compound & symmetry & case & functional & result & experiment \\
\hline
orthorhombic TaReTe$_{4}$ & Pmma, no. 51 & - & HSE06 hybrid DFT & computed band gap 0.82 eV & - \\
L12 Ni3Ge & Pm-3m & on the lattice of Mn3Ge & PET-OMat-S (machine-learned potential) & shear modulus (Hill average) 66.25 GPa; Young's modulus (Hill average) 170.5 GPa; elastic constant C11 201.3 GPa; elastic constant C12 99.26 GPa; elastic constant C44 78.92 GPa; Poisson's ratio (Hill average) 0.287 & unstrained Ni3Ge (L12, Pm-3m): C12 = 143 GPa, C44 = 103 GPa; unstrained Ni3Ge (Pm-3m): C11 = 263 GPa (single crystal) \\